rhombohedral SnAg₅ (space group R32) was studied in LDA (VWN), where its N(E) within ~0.2 eV of E_F equals 0.276 states/eV per atom.
Within PET-OMat-S (machine-learned potential), tetragonal Ba₂PH (space group P4/nmm) is found to have a formation enthalpy of -0.8 eV per atom.
MnPtO3 (space group R-3) was studied in LDA (remark: doubtful: it includes the strain energy of another functional's geometry), where its formation enthalpy equals -1.1 eV per atom.
orthorhombic AgY₂Mg (space group Amm2) was studied in AM05, where its N(E) within ~0.2 eV of E_F equals 1.335 states/eV per atom and its avg. Fermi velocity v_F equals 2.276 10⁵ m/s.
monoclinic Cu₃Ni₂Ru (space group Pm) (+2% biaxial strain in the (010) plane, other dimensions held) was studied in PBEsol, where its N(E) within ~0.2 eV of E_F equals 1.129 states/eV per atom, its total energy per atom referenced to zero strain equals 13.40 meV per atom and its average in-plane stress (tensile positive) equals 8.807 GPa.
LuMn2Sn2 (space group I4/mmm) (-4.5% biaxial strain in the (100) plane) was studied in HISS (remark: not the ground state), where its calculated bandgap equals 0.0 eV.
hexagonal Zn₃Ru₂Y (space group P6/mmm) was studied in PBEsol, where its volume equals 16 Å^3/atom.
Within HSE06, orthorhombic AgKO₂ (space group Pmmm) is found to have a calculated bandgap of 2.3 eV.
Within HSE06, orthorhombic SnFeMn (space group Pnma) is found to have a N(E) within ~0.4 eV of E_F of 0.272 states/eV per atom, a near-E_F spin polarization of -11.33 % and a max. atomic spin moment m_s of 4.107 μ_B.
Within MS-PBEl, hexagonal ordered Ti₂Sn₀.₅Si₀.₅C (space group P6̄m2) is found to have a N(E) within ~0.2 eV of E_F of 0.397 states/eV per atom.
Within HSE06, orthorhombic Tl₄Rh₆NbTi (space group Cmmm) is found to have a formation enthalpy of -0.4 eV per atom.
Within rVV10, tetragonal CuPtIr₂ (space group P4/mmm) is found to have an elastic stiffness c13 of 202.6 GPa, an elastic stiffness c33 of 278.9 GPa, an elastic stiffness c44 of 140.7 GPa, a ν (Hill average) of 0.315, a longitudinal sound speed in the polycrystalline material of 4.540 km/s and a speed of sound (shear waves, polycrystal) of 2.359 km/s.
tetragonal Cu₅Ir₃ (space group P4mm) was studied in SevenNet-l3i5 (machine-learned potential), where its formation enthalpy equals 0.1 eV per atom.
Within PET-OMAD-S (machine-learned potential), monoclinic ZnCa₂NSb (space group P2₁/m) (-1% biaxial strain in the (100) plane) is found to have a volume of 21 Å^3/atom.
Within r2SCAN, L12-ordered Pt₃Co (spins up-up-down-down) is found to have a N(E) within ~0.4 eV of E_F of 1.128 states/eV per atom, a max. atomic spin moment m_s of 2.289 μ_B and an energy relative to the state initialized with parallel spins of 159.1 meV per Co atom. In the lab, Pt3Co (Pm-3m) shows an ordered moment of 1.64 μB (for Co, polarized neutron diffraction).
C11b Cr2Al (space group I4/mmm) (+0.5% uniaxial strain along [001]) was studied in PBEsol, where its volume equals 12 Å^3/atom.